DFT results

monoclinic CaMn4O7 (C2/c) / PBE+U / total magnetic moment per atom: 1.33 Bohr magnetons per atom
zinc-blende HgSe (F-43m), at 0.5 GPa / DFT (r2SCAN) / volume per atom: 29.4 Å^3/atom [experiment: HgSe (F-43m) at ambient pressure: volume 28.15 Å³/atom (diffraction)]
hexagonal VN (vanadium mononitride) (P63mc), +1.5% (0001) biaxial strain / DFT (PBE) / density of states at the Fermi level: 0.545 states/eV per atom / ⟨v_F⟩: 2.296 10⁵ m/s / elastic strain energy: 4.037 meV per atom / direction-averaged in-plane stress σ_ip (positive for tension): 3.833 GPa
monoclinic TaNbO5 (C2/m), C2/m site ordering, fraction of unlike pairs = 0% / DFT (r2SCAN) / ΔH_f: -2.89 eV per atom